DFT results

formula; space group; system; functional; atomic volume [Å3/atom]; observed
Rb2CrF6; Fm-3m; +1% biaxial strain in the (001) plane; MACE-MPA-0 (machine-learned potential); 20.7; unstrained Rb2CrF6 (Fm-3m): volume 17.20 Å³/atom (diffraction)
WSiC2; P3m1; -; PET-OMat-S (machine-learned potential); 11.7; -
Ni2PdFe; R3m; -; r2SCAN; 12.2; -
NaCl-type LiH; -; (111) in-plane biaxial strain of -3%; PBEsol; 7.4; unstrained LiH (Fm-3m): volume 8.45 Å³/atom (diffraction)
LiMnC2O6; R32; -; PBE; 10.1; -
NaAgSe; P4/nmm; -; PBE; 22.4; -
CrB-type CaSi; Cmcm; -; PBE; 23.8; volume 24.22 Å³/atom (diffraction)
MgGe2ZnO4; P3m1; -; PBE; 15.6; -
Sn6Ni6Sm; P6/mmm; -; PBE; 17.2; -
WS3; P6/mmm; -; GFN1-xTB (tight binding); 27.6; -
GeSi3; P-3m1; -; PBEsol; 20.7; -
HfTi3O8; Pm; -; PBE; 17.9; -
Ni6FeMn; P4/mmm; -; PET-OMat-S (machine-learned potential); 11.2; -
Sn2Zn2C3; R3m; -; PBEsol; 14.3; -
Ru2SrCaO6; Fm-3m; -; MACE-MPA-0 (machine-learned potential); 12.4; -
GeSi5; I-4m2; under 1 GPa; LDA; 19.7; -
Cd4S3Te; P3m1; -; LDA; 25.8; -
cubic BaSnO3; Pm-3m; -; r2SCAN; 14.1; volume 13.87 Å³/atom (diffraction)
δ-NbN; -; -; PBE; 10.8; volume 10.52 Å³/atom (diffraction)
Rh4ZrY; F-43m; under 15 GPa; PBEsol; 15.6; -
CuAu-ordered InGaP2; P-4m2; -; PBE; 23.6; -
Ca3AsCl3; Pm-3m; -; PBEsol; 26.3; -
B2 CdAu; Pm-3m; -; PBE; 19.5; volume 18.30 Å³/atom (diffraction)
Sn3SiO8; C2/m; -; PET-OMat-S (machine-learned potential); 11.3; -